First-principles data

Compound & Symmetry & System & Method & Atomic volume [Å³ per atom] & measured \\
\hline
Hf2MnCo & P4/mmm & P4/mmm order with 33% unlike pairs & SevenNet-l3i5 (machine-learned potential) & 16 & - \\
33R-carborundum & R3m & uniaxial strain ε = -0.5% along [1$\bar{1}$00] & DFT (PBE) & 10 & unstrained SiC (P3m1): volume 10.35 Å³/atom (diffraction) \\
B2 caesium auride & - & external pressure of 6 GPa & PET-OMAD-S+D3(BJ) (machine-learned potential) & 27 & CsAu (Pm-3m) at ambient pressure: volume 38.71 Å³/atom (diffraction) \\
orthorhombic nickel monosilicide (NiSi) & Pmmn & uniaxial strain ε = +2.4% along [010] & DFT (PBE) & 12 & unstrained NiSi (Pnma): volume 12.09 Å³/atom (diffraction) \\
hexagonal Ir$_{11}$Ni intermetallic & P$\bar{6}$m2 & uniaxial strain ε = +1.2% along [1$\bar{1}$00] & GFN1-xTB (tight binding) & 15 & - \\
tetragonal Hf$_{2}$ZrCN$_{2}$ & I4/mmm & - & DFT (PBEsol) & 12 & - \\
trigonal ordered InSe$_{0.5}$S$_{0.5}$ & P$\bar{3}$m1 & +0.5% (0001) biaxial strain & PBEsol+D3(BJ) & 26 & - \\
tetragonal ScHf$_{3}$Al$_{12}$ intermetallic & P4mm & uniaxial strain ε = -2% along [001] & SevenNet-l3i5 (machine-learned potential) & 17 & - \\
orthorhombic ordered Hf$_{0.5}$Ti$_{0.5}$O$_{2}$ & Pmc2$_{1}$ & +1.5% (100) biaxial strain & PET-OMAD-S (machine-learned potential) & 19 & - \\
La2ScAlO6 & R-3 & -0.5% uniaxial strain along [1-100] & PET-OMat-S (machine-learned potential) & 12 & - \\
rhombohedral MnCoNi$_{6}$ intermetallic & R$\bar{3}$m & external pressure of 8 GPa & MEAM (force field) & 11 & - \\
filled skutterudite LaFe$_{4}$P$_{12}$ & - & - & PET-OMAD-S (machine-learned potential) & 14 & volume 14.13 Å³/atom (diffraction) \\
trigonal lithium copper oxide LiCuO$_{2}$ & P3m1 & - & DFT (PBEsol) & 9 & - \\
L12 PdCu3 & Pm-3m & +2% biaxial strain in the (111) plane & r2SCAN+SOC & 13 & unstrained PdCu3 (Pm-3m): volume 12.56 Å³/atom (diffraction) \\
β-elemental tin & I4$_{1}$/amd & uniaxial strain ε = -0.8% along [110] & DFT (PBE) & 28 & unstrained Sn (I41/amd): volume 27.06 Å³/atom (298 K, diffraction) \\
hexagonal hafnium chromium nitride HfCrN$_{2}$ & P$\bar{6}$ & - & DFT (PBE) & 11 & - \\
orthorhombic rubidium manganese selenide Rb$_{2}$MnSe$_{2}$ & Ibam & +2.4% (100) biaxial strain & PET-OMat-S (machine-learned potential) & 35 & unstrained Rb2MnSe2 (Ibam): volume 33.13 Å³/atom (diffraction) \\
tetragonal ordered Ti$_{0.5}$Zr$_{0.5}$O$_{2}$ & P$\bar{4}$m2 & - & DFT (PBE) & 11 & - \\
hexagonal ordered AlSe$_{0.5}$S$_{0.5}$ & P$\bar{6}$m2 & - & r2SCAN+D4 & 23 & - \\
cubic titanium (Ti) & Im$\bar{3}$m & external pressure of 2 GPa & MEAM (force field) & 17 & Ti (Im-3m) at ambient pressure: volume 17.68 Å³/atom (298 K, diffraction) \\
orthorhombic ordered W$_{0.5}$Mo$_{0.5}$N & Pmm2 & uniaxial strain ε = +0.75% along [100] & DFT-LDA & 10 & - \\
rock-salt hafnium(IV) carbide & - & -1% (001) biaxial strain & DFT (PBE) & 12 & - \\
thortveitite-type indium pyrosilicate & - & - & DFT (PBE) & 13 & volume 11.89 Å³/atom (300 K, diffraction) \\
cubic lithium borofluoride (LiBF$_{4}$) & P$\bar{4}$3m & - & DFT (PBEsol) & 10 & LiBF4 (P3121): volume 12.67 Å³/atom (200 K, diffraction) \\